crystal; space group; system; experiment; theory; remark; result
ZrTiNi6; No. 65; -; -; SOGGA; -; E_f -0.41 eV per atom
CaCu2GeS4; I222; -; -; HSE; -; lowest Γ-point phonon frequency excluding acoustic modes (imaginary reported as negative) 67.88 cm⁻¹
SnGeO4; No. 119; -; -; r²SCANh; -; calculated Eg (direct) 3.542 eV
In2Al3As3P2; No. 160; -; -; GGA-PBEsol; -; directionally averaged hole effective mass (harmonic mean) 0.204 m_e
AgNCO; No. 11; -; -; MGGAC; -; calculated energy band gap 3.43 eV
HfRhP; No. 189; -; -; GGA-PBEsol; doubtful; intrinsic resistivity at 300 K 131.2 μΩ·cm
Sr2Mg2HfScPt4; No. 21; -; -; r²SCAN; -; lowest Γ-point phonon frequency excluding acoustic modes (imaginary reported as negative) 66.78 cm⁻¹
BaSr3Zn4In4; No. 6; -; -; BEEF-vdW; -; calculated energy band gap 0.00 eV
CoNiTe2O2; No. 99; (001)-plane biaxial strain: +2.4%; -; PBEsol+SOC; -; "DOS within ~0.2 eV of EF 0.714 states/eV per atom; highest spin moment of any atom 0.492 μ_B; magnitude of the largest atomic orbital magnetic moment 0.077 μ_B"
Ru3Ga; No. 225; in the unit cell of Fe3Ga; -; DFT-LDA; -; lowest Γ-point phonon frequency excluding acoustic modes (imaginary reported as negative) 297.1 cm⁻¹
RuO2; P42/mnm; -0.75% biaxial strain in the (001) plane; unstrained RuO2 (P42/mnm): volume = 10.45 Å³/atom (diffraction); GGA-PBEsol; -; volume 10.2 A^3/atom
In3GaP3As; No. 6; -2.25% biaxial strain in (001), no Poisson relaxation; -; HSE; without LO-TO splitting; ω_max(Γ) 371 cm⁻¹
AgIn2AlF6; No. 225; -; -; HSE; -; calculated Eg (direct) 3.928 eV
Mg2Pd3Zn; No. 123; -; -; r²SCAN; -; DOS within ~0.2 eV of EF 0.292 states/eV per atom
Ti6RuAlC4; No. 187; -; -; r²SCAN; -; volume 12.2 A^3/atom
BaEu3Zn2; No. 99; -; -; HSE; -; bulk modulus B0 17 GPa
antiperovskite Sc3InN; -; -; -; AM05; -; E_f -1.28 eV per atom
Al2Zr2O7; No. 227; -; -; HSE; -; "ρ_calc 4.792 g/cm^3; nearest-neighbor distance averaged over all atoms 2.077 Å; cell parameter a 9.885 Å; mean Al-site bond distance (CN = 8) 2.211 Å"
CaLaRu4P4; No. 65; -; -; HSE; -; calculated energy band gap 0.00 eV
Ag2CdI4; I-42m; +2.4% biaxial strain in the (100) plane, other dimensions held; -; GGA-PBEsol; -; ε(0) 6.8
kesterite Cu2ZnGeS4; No. 82; (100)-plane biaxial strain: +2%; unstrained Cu2ZnGeS4 (I-4): band gap = 2.07 eV (300 K, optical transmission); r²SCAN; -; calculated Eg (direct) 0.949 eV
1T-TaS2; -; under uniaxial strain of +3.6% in the [11-20] direction; -; vdW-DF3-opt1; -; "DOS within ~0.2 eV of EF 0.540 states/eV per atom; average vF 5.043 10⁵ m/s; ΔE vs. the undeformed cell 11.02 meV/atom; σ_uniaxial (tensile > 0) 5.162 GPa"
LiScAuAl; No. 216; -; -; PET-MAD-S 1.6 (machine-learned potential); -; E_f -0.65 eV per atom
Sc3N2S; No. 71; -; -; GGA-PBEsol; without LO-TO splitting; ω_max(Γ) 496 cm⁻¹
K2ZrTeO6; No. 225; -; -; SevenNet-0 (machine-learned potential); -; volume 13.5 A^3/atom
BaMgSbH; P3m1; -; -; GGA-PBEsol; -; ε(0) 15.7
Mg6ZnO7; No. 166; -; -; rigid-ion Morse (force field); -; "c44 99.47 GPa; νH 0.251; aggregate compressional wave velocity VP 8.715 km s⁻¹; shear sound speed (polycrystalline) 5.027 km s⁻¹; ΘD (elastic) 785.7 K"
Sr2K2NiO2Te2; No. 139; -; -; MACE-MPA-0 (machine-learned potential); not the ground state; volume 25.6 A^3/atom
ScW2B4; Immm; -; -; PET-OMAD-S (machine-learned potential); -; volume 9.9 A^3/atom
CuAu-I GaAlAs2; -; -; Al0.5Ga0.5As (alloy, F-43m): thermal conductivity = 11 W/(m K) (alloy); PET-MAD-S 1.6 (machine-learned potential); -; "mean κ_lat (T = 300 K) 40.14 W/mK; κ_lat ⊥ c at 300 K 41.71 W/mK; c-axis lattice thermal conductivity at 300 K 37.00 W/mK; isotropic average of the lattice thermal conductivity tensor at 300 K in the absence of isotopic disorder 40.89 W/mK"
Si2CSn; No. 42; (001)-plane biaxial strain: +1.2%; -; r²SCAN; -; volume 19.0 A^3/atom
Cs2PbZn2Te4; No. 12; -; -; MACE-MPA-0+D3(BJ) (machine-learned potential); -; E_f -0.66 eV per atom